DFT results

| compound | symmetry | system | functional | remark | highest phonon wavenumber at q = 0 (without LO–TO splitting) [cm⁻¹] | experiment |
|---|---|---|---|---|---|---|
| Al6Mn5 | Immm | - | MACE-MPA-0 (machine-learned potential) | without LO-TO splitting | 301 | - |
| Ba2MgUO6 | Fm-3m | +1% biaxial strain in the (111) plane | DFT (PBEsol) | without LO-TO splitting | 738 | unstrained Ba2MgUO6 (Fm-3m): highest zone-centre phonon = 753 cm⁻¹ (powder, Raman) |